## Rb2TeI6 (space group Fm-3m)
HSE results
volume: 46.0 Å³/atom

## rocksalt aluminum nitride, -1% biaxial strain in the (110) plane
MEAM (force field) results
volume: 8.4 Å³/atom
measured: unstrained AlN (P63mc): volume 10.43 Å³/atom (diffraction)

## cubic VCo (space group Pm3̄m)
HSE results
volume: 12.3 Å³/atom

## triclinic ZnInGaSe₃Te (space group P1)
SevenNet-l3i5 (machine-learned potential) results
volume: 28.7 Å³/atom

## AuGaTe2 (space group I-42d)
r²SCAN results
volume: 30.1 Å³/atom

## rhombohedral ScGeSe₃ (space group R3̄)
HSE06+D3(BJ) results
volume: 23.5 Å³/atom

## cubic InSnSb (space group F4̄3m)
HSE results
volume: 32.4 Å³/atom

## orthorhombic SrTaO₃ (space group Imma)
MACE-MPA-0 (machine-learned potential) results
volume: 13.3 Å³/atom

## rhombohedral bismuth indate (BiInO₃) (space group R3c)
r²SCAN results
volume: 14.5 Å³/atom
measured: BiInO3 (Pna21): volume 13.99 Å³/atom (diffraction)

## zincblende SiGe
MS0 results
volume: 21.2 Å³/atom

## orthorhombic Li₂TaNbO₆ (space group Imm2)
GGA-PBEsol results
volume: 12.3 Å³/atom

## RaCd2Sb2 (space group P-3m1), at 4 GPa
r²SCAN results
volume: 31.3 Å³/atom

## monoclinic BaSrBi₁₀ (space group C2/m)
r²SCAN results
remark: doubtful: it relaxed to a cell whose proportions differ from the given one's by over 8%
volume: 35.6 Å³/atom

## orthorhombic aluminum(II) oxide (AlO) (space group Imm2)
r²SCAN results
volume: 14.5 Å³/atom

## trigonal MgPb₂SSe₂ (space group P3m1)
GGA-PBEsol results
volume: 24.7 Å³/atom

## rhombohedral Mo₂Ti₃Mn (space group R3̄m)
r2SCAN+rVV10 results
volume: 15.1 Å³/atom

## orthorhombic NiCuZnAl (space group Cmm2)
HSE results
volume: 12.5 Å³/atom

## rhombohedral MoPd₃ (space group R3̄m)
r2SCAN+rVV10 results
volume: 14.8 Å³/atom

## tetragonal Ta₂Cr (space group P4/nmm)
GAM results
volume: 16.1 Å³/atom

## NaAg3ZrTe4 (space group P-43m)
LDA results
volume: 30.4 Å³/atom

## NbN (space group Pm-3m)
GGA-PBEsol results
volume: 12.5 Å³/atom
measured: NbN (Fm-3m): volume 10.50 Å³/atom (diffraction)

## triclinic BaSiTe₃ (space group P1̄)
MACE-MPA-0 (machine-learned potential) results
volume: 37.5 Å³/atom

## tetragonal GdSnAl₃ (space group I4mm)
HSE03 results
volume: 22.0 Å³/atom

## hexagonal cadmium(II) oxide (CdO) (space group P6₃mc)
HSE results
volume: 16.3 Å³/atom
measured: CdO (Fm-3m): volume 12.95 Å³/atom (diffraction)

## monoclinic CsRbTl₂Hg₂S₄ (space group P2)
r2SCAN+rVV10 results
remark: doubtful: it relaxed to a cell whose proportions differ from the given one's by over 8%
volume: 32.3 Å³/atom

## tetragonal Mg₂InBi (space group P4/mmm)
r2SCAN+D3(BJ)-ATM results
volume: 24.5 Å³/atom

## orthorhombic AlBN₂ (space group Pmn2₁)
GGA-PBEsol results
volume: 8.0 Å³/atom

## monoclinic calcium metaniobate (CaNb₂O₆) (space group C2/m), -1% biaxial strain in the (001) plane
vdW-DF results
volume: 14.4 Å³/atom
measured: unstrained CaNb2O6 (Pbcn): volume 12.41 Å³/atom (diffraction)

## tetragonal Hf₃Pd₂ (space group I4/mmm)
GGA-PBEsol results
volume: 18.6 Å³/atom

## AgInSe2 (space group R-3m)
HSEsol results
volume: 21.8 Å³/atom
measured: AgInSe2 (I-42d): volume 27.27 Å³/atom (diffraction)

## tetragonal Mg₄CuGa (space group I422), +3% biaxial strain in the (100) plane
LDA results
volume: 18.4 Å³/atom

## Cs4ZnAs2 (space group R-3m)
LDA results
volume: 41.1 Å³/atom